Computed values

HSE06@PBE gives ordered CdSe0.5Te0.5 in R3m, No. 160 (+2% biaxial strain in the (0001) plane, other dimensions held) a calculated Eg^dir of 0.735 eV.
PBE+D3(BJ) predicts that ordered Zr0.75Ti0.25Se2 in Pmm2, No. 25 has a ΔHf of -1.13 eV per atom.
DFT (r2SCAN) predicts that HfSnO4 in P4/mmm, No. 123 has a direction-averaged hole mass mh (harmonic mean) of 0.898 m₀.
DFT (PBE) gives calcium titanate (CaTiO3) in P4mm, No. 99 (remark: doubtful) a lattice parameter c of 4.520 angstrom.
DFT (r2SCAN) predicts that rutile hafnia has a lowest ω_opt(Γ) (< 0 if imaginary) of 96.37 cm⁻¹.
RPBE predicts that a sheet of SnPtS2Se2 (-1.2% biaxial strain in its plane) has a direction-averaged hole mass mh (harmonic mean) of 0.417 m₀.
SevenNet-l3i5 (machine-learned potential) predicts that SrAl2TiO6 in P4/mmm, No. 123 has a volume of 10.0 A^3/atom.
HSE06@PBE predicts that La2BiAlO6 in P-6m2 (on the lattice of La2YAlO6) has a calculated band-gap energy of 3.11 eV.
DFT (LDA) gives TaC in R3m a DOS within ~0.2 eV of EF of 0.449 states/eV per atom.
hybrid DFT (HSE06) predicts that LiLa2FeO6 in R-3, No. 148 (-1.2% biaxial strain in the (0001) plane) (remark: doubtful: the step to a band edge, which was taken from another method's bands, may not hold here) has a calculated band-gap energy of 2.63 eV.
PBE+U predicts that CoIn2MnO6 in P21/c has a maximum local spin moment of 3.310 Bohr magnetons.
PET-OMat-S (machine-learned potential) predicts that RhPtAl2 in P4/mmm, No. 123 has a C11 of 193.8 GPa, a C12 of 214.6 GPa, a C13 of 141.6 GPa, a C33 of 294.6 GPa and a C44 of 87.20 GPa.
RPBE gives a sheet of AsSbSTe2 (+0.8% biaxial strain in its plane) (remark: doubtful) a CBM depth below vacuum of 4.79 eV.
Experimentally, AlN (P63mc) has a volume of 10.43 Å³/atom (diffraction). MEAM (force field) predicts that wurtzite AlN in P63mc has a volume of 10.4 A^3/atom.
PET-OMAD-S+D3(BJ) (machine-learned potential) gives TiPtS4 in P2/m, No. 10 a Voigt–Reuss–Hill shear modulus of 33.46 GPa and an isotropic Young's modulus in the Voigt–Reuss–Hill (VRH) scheme of 83.78 GPa.
In experiments on unstrained Ga (Cmce), the band gap is 0 eV (a metal, no gap). LAK gives gallium (Ga) in I-43d, No. 220 (+0.5% biaxial strain in the (111) plane) a calculated band-gap energy of 0.00 eV.
Measurements on Li2MnO3 (C2/m) at ambient pressure find a volume of 8.32 Å³/atom (diffraction). MACE-MPA-0+D3(BJ) (machine-learned potential) gives layered Li2MnO3 in C2/m (at 9 GPa) a volume of 8.0 A^3/atom.
DFT (LDA) predicts that AuLiBrI in P3m1, No. 156 (remark: doubtful: it includes the strain energy of another functional's geometry) has a ΔHf of -0.81 eV per atom.
MACE-MPA-0 (machine-learned potential) predicts that ordered In0.4Al0.6P0.4As0.6 in R3m, No. 160 has an incompressibility of 72 GPa.
DFT (PBE) predicts that Pb3Ti2SnO9 in Pm, No. 6 (+1.6% uniaxial strain along [010]) has a volume of 14.6 A^3/atom.
PBE+D3(BJ) gives In3As2Sb in P3m1 a volume of 30.7 A^3/atom.
PET-OMat-S (machine-learned potential) predicts that TiSiC2 in R3m has a Voigt–Reuss–Hill shear modulus of 66.56 GPa, an isotropic Young's modulus in the Voigt–Reuss–Hill (VRH) scheme of 176.9 GPa, a C11 of 315.5 GPa, a C12 of 99.16 GPa, a C13 of 92.91 GPa and a C33 of 347.7 GPa.
DFT (LDA) gives B1 indium nitride (+1.5% biaxial strain in the (001) plane) a ΔE vs. the undeformed cell of 5.298 meV per atom and a mean in-plane stress σ∥ (positive = tensile) of 4.352 GPa.
PBEsol+D3(BJ) gives ordered Mg0.25Hg0.25Zn0.5O in P3m1, No. 156 a volume of 12.7 A^3/atom.
LAK gives ordered CsI0.5Br0.5 in Fm-3m, No. 225 a volume of 45.2 A^3/atom.
vdW-DF-C09 gives Pb2ZrSnO6 in Fm-3m (remark: doubtful) a direction-averaged hole mass mh (harmonic mean) of 1.575 m₀.
DFT (PBE) predicts that BAlN2 in P3m1 has a lowest ω_opt(Γ) (< 0 if imaginary) of 122.5 cm⁻¹, an orientationally averaged electronic relative permittivity εr,∞ of 4.806, an orientationally averaged refractive index in the long-wavelength limit of 2.192 and a birefringence (ne − no) of 0.005.
DFT (PBEsol) gives ordered ZnS0.5Se0.5 in R3m, No. 160 a volume of 20.8 A^3/atom.
PET-MAD-S 1.6 (machine-learned potential) predicts that LiCuFBr in R3m (remark: without LO-TO splitting) has a maximum zone-center phonon frequency (no LO-TO splitting) of 347 cm⁻¹.
DFT (PBE) predicts that GaAl2N3 in P3m1 (+2% uniaxial strain along [0001]) has an electron effective mass of 0.23 m₀.
In the lab, ZrSiO4 (I41/amd) shows a volume of 10.99 Å³/atom (diffraction). BLYP gives zirconium silicate (ZrSiO4) in Cmmm, No. 65 a volume of 10.9 A^3/atom.
In the lab, ZnO (P63mc) shows a bulk modulus of 139.4 GPa (adiabatic). rev-vdW-DF2 gives zinc-blende ZnO an incompressibility of 136 GPa.